Simulation summary

As measured, NbN (P-6m2) has a volume of 10.44 Å³/atom (diffraction). SevenNet-0 (machine-learned potential) predicts that WC-type NbN has an atomic volume of 11.1 A^3/atom.

In experiments on unstrained Te (P3221), the volume is 33.77 Å³/atom (diffraction). PBE+D4 predicts that trigonal Te in #152 (ε_biax = +1% in the (0001) plane) has an atomic volume of 33.1 A^3/atom.

When unstrained HfO2 (P21/c) is measured, the volume is 11.53 Å³/atom (diffraction). PW91 gives m-HfO2 (ε_biax = -2% in the (001) plane) an atomic volume of 11.5 A^3/atom.

SevenNet-0 (machine-learned potential) gives tetragonal SrPd2As2 in #139 an atomic volume of 20.5 A^3/atom.

optB88-vdW predicts that orthorhombic NbW in #65 ([010] axis strained uniaxially by +0.75%) has an atomic volume of 17.0 A^3/atom.

In the lab, TlI (Pm-3m) shows a volume of 36.99 Å³/atom (diffraction). r2SCAN gives cubic TlI in #225 an atomic volume of 43.8 A^3/atom.

PBE+D3(BJ) predicts that trigonal ordered In0.75Ga0.25Te0.25Se0.75 in #156 ([1-100] axis strained uniaxially by -3.6%) has an atomic volume of 28.9 A^3/atom.

LDA predicts that trigonal ordered Si0.25Ge0.75 in #156 has an atomic volume of 21.4 A^3/atom.

When LuBO3 (R-3c) is measured, the volume is 11.31 Å³/atom (diffraction). PBE gives calcite LuBO3 an atomic volume of 11.6 A^3/atom.

In experiments on Re3B (Cmcm), the volume is 12.21 Å³/atom (diffraction). PBE gives orthorhombic Re3B in #63 an atomic volume of 12.5 A^3/atom.

In experiments on MgTiO3 (R-3), the volume is 10.26 Å³/atom (diffraction). PBE+D3(BJ) gives tetragonal MgTiO3 in #99 an atomic volume of 12.5 A^3/atom.

Experiment gives WS2 (R3m) a volume of 17.74 Å³/atom (diffraction). PET-OMAD-S+D3(BJ) (machine-learned potential) predicts that 3R-WS2 in #160 has an atomic volume of 16.5 A^3/atom.

PBE predicts that rhombohedral Cs4CrPtF12 in #166 has an atomic volume of 21.8 A^3/atom.

PBEsol gives trigonal ordered Ge0.25Si0.75O2 in #149 (P312 site ordering, fraction of unlike pairs = 38%) an atomic volume of 16.3 A^3/atom.

SevenNet-0 (machine-learned potential) predicts that Ag4Cl3Br in P4/mmm has an atomic volume of 21.0 A^3/atom.

r2SCAN predicts that Ag3In3Bi2 in Pm (at 3 GPa) has an atomic volume of 23.4 A^3/atom.

PBEsol predicts that trigonal Re2Cr in #164 (ε_biax = -2.4% in the (10-10) plane) has an atomic volume of 13.4 A^3/atom.

PBEsol predicts that orthorhombic B3SbAs2 in #44 has an atomic volume of 15.0 A^3/atom.

PBEsol predicts that trigonal NiCuIn in #156 has an atomic volume of 13.8 A^3/atom.

PBEsol predicts that LaIrGe3 in I4mm (+2% biaxial strain in the (001) plane) has an atomic volume of 20.0 A^3/atom.

PET-OMat-S (machine-learned potential) gives monoclinic PdIn4 in #12 an atomic volume of 24.1 A^3/atom.

PBE gives monoclinic RbGeBrI2 in #8 ([001] axis strained uniaxially by +2.4%) an atomic volume of 45.4 A^3/atom.

rigid-ion Morse (force field) gives tetragonal ordered Si0.5Ge0.5O2 in #109 an atomic volume of 8.9 A^3/atom.

PBEsol gives hexagonal ordered Si0.5Sn0.5 in #187 an atomic volume of 26.8 A^3/atom.

In the lab, OsSi (P213) shows a volume of 13.22 Å³/atom (diffraction). PBE gives FeSi-type OsSi in P213 an atomic volume of 13.7 A^3/atom.

SevenNet-0 (machine-learned potential) predicts that tetragonal NaBiHf2O6 in #99 has an atomic volume of 14.3 A^3/atom.

PBE predicts that trigonal GaBSb2 in #156 has an atomic volume of 23.8 A^3/atom.

Experimentally, TiO2 (I41/amd) has a volume of 12.01 Å³/atom (diffraction). LDA gives anatase TiO2 in I41/amd an atomic volume of 11.0 A^3/atom.

vdW-DF-cx predicts that tetragonal Ca2InTaO6 in #123 has an atomic volume of 13.4 A^3/atom.

PBE predicts that orthorhombic ordered Sn0.25Si0.75O2 in #42 (under 1 GPa) has an atomic volume of 20.3 A^3/atom.

rVV10 gives rhombohedral ordered Sc0.5In0.5N in #166 an atomic volume of 12.4 A^3/atom.

In experiments on HfN (Fm-3m), the volume is 11.53 Å³/atom (diffraction). PBE gives δ-HfN an atomic volume of 11.8 A^3/atom.